Computed values

Formula	Symmetry	System	Method	Remark	Result	experimental value
tetragonal Sr2HfSnO6	P4/m, No. 83	-	SevenNet-0 (machine-learned potential)	-	wavenumber of the lowest-lying optical phonon at the Brillouin zone centre (negative if imaginary) 54.70 cm-1	-
SnSeTe	P3m1	-	r2SCAN+rVV10	-	N(E) within ~0.2 eV of E_F 0.354 states/eV per atom; mean Fermi speed 5.704 10⁵ m/s	-
CaSrSn2O6	Amm2	-	rigid-ion Morse (force field)	without LO-TO splitting	highest Γ-point phonon frequency 781 cm-1	-
CuPt-ordered In0.5Ga0.5Sb	-	-	WC	doubtful	N(E) within ~0.2 eV of E_F 0.022 states/eV per atom	-
cubic Mn3Si	Pm-3m, No. 221	-	PET-OMat-S (machine-learned potential)	-	K_0 106 GPa	-
Na2CaV2O7	I4/mmm	-	r²SCAN	-	largest atomic spin magnetic moment 0.000 μB	-
brannerite-type ZnV2O6	C2/m, No. 12	P = 2 GPa	GGA-PBEsol	-	average volume per atom 10.6 A^3/atom	ZnV2O6 (C2) at ambient pressure: volume = 11.07 Å³/atom (diffraction)
monoclinic Mn3Fe4Co	C2/m, No. 12	-	LDA	-	N(E) within ~0.2 eV of E_F 1.278 states/eV per atom; spin polarisation of the electronic states near the Fermi level 36.50 %; largest atomic spin magnetic moment 2.170 μB	-
trigonal ordered In0.5Al0.5N	P3m1, No. 156	-	WC	-	computed minimum direct band gap 0.936 eV	In0.5Al0.5N (alloy, wurtzite, P63mc): optical gap = 2.56 eV (film, sputtered on sapphire, degenerate n-type 10^20-10^21 cm-3, Burstein-Moss shifted)
LiInSe2	P-4m2	-	r²SCAN	-	average volume per atom 26.1 A^3/atom	-
hexagonal Ba2Au2CS	P-6m2, No. 187	-	r²SCAN	-	average volume per atom 23.9 A^3/atom	-
Tl4Au6S5	P31m	-	HSE	-	computed bandgap energy 1.33 eV	-
hexagonal ScAuSi	P-6m2, No. 187	(0001) in-plane biaxial strain of -1%	PET-MAD-S 1.6 (machine-learned potential)	-	average volume per atom 17.5 A^3/atom	unstrained ScAuSi (P-6m2): volume = 17.42 Å³/atom (diffraction)
O1-CoO2	P-3m1	-	vdW-DF-cx	-	average volume per atom 9.2 A^3/atom	CoO2 (Cm): volume = 10.12 Å³/atom (diffraction)
Mg4SnSiO8	F-43m	-	rigid-ion Morse (force field)	-	G_Hill 57.54 GPa; Young's modulus (Voigt–Reuss–Hill average) 153.0 GPa; elastic stiffness constant C11 202.7 GPa; elastic stiffness constant C12 122.7 GPa; elastic stiffness constant C44 73.44 GPa; Poisson's ratio (Voigt–Reuss–Hill average) 0.329	-
B3P2N	-	two-dimensional (2D) nanosheet	GGA-PBE	-	average in-plane Young's modulus of the sheet 164.4 N/m	-
2H delafossite AgAlO2	-	P = 8 GPa	r2SCAN+rVV10	doubtful: it includes the strain energy of another functional's geometry	H − H(I4mm) -977.5 meV/atom	-
MoRe	Cmmm	at 16 GPa	GGA-PBE	-	average volume per atom 14.7 A^3/atom	-
Au	-	-	GGA-PBE	doubtful	N(E) within ~0.2 eV of E_F 0.291 states/eV per atom	-
tetragonal CaSnO2S	P4/mmm, No. 123	-	SevenNet-0 (machine-learned potential)	-	wavenumber of the lowest-lying optical phonon at the Brillouin zone centre (negative if imaginary) -214.5 cm-1	-
trigonal MnSnNAs	P3m1, No. 156	-	GGA-PBEsol	-	average volume per atom 17.8 A^3/atom	-
NbW2MoSe8	P3m1	-1.2% biaxial strain in the (0001) plane	GFN1-xTB (tight binding)	-	N(E) within ~0.4 eV of E_F 0.306 states/eV per atom; strain energy 2.826 meV/atom; average in-plane stress (tensile positive) -2.055 GPa	-
ordered GeS0.25Se0.25Te0.5	-	two-dimensional (2D) nanosheet	LDA	-	valence band maximum below the vacuum level 4.32 eV	-
orthorhombic TiWO5	Amm2, No. 38	-	PET-MAD-S 1.6 (machine-learned potential)	without LO-TO splitting	highest Γ-point phonon frequency 870 cm-1	-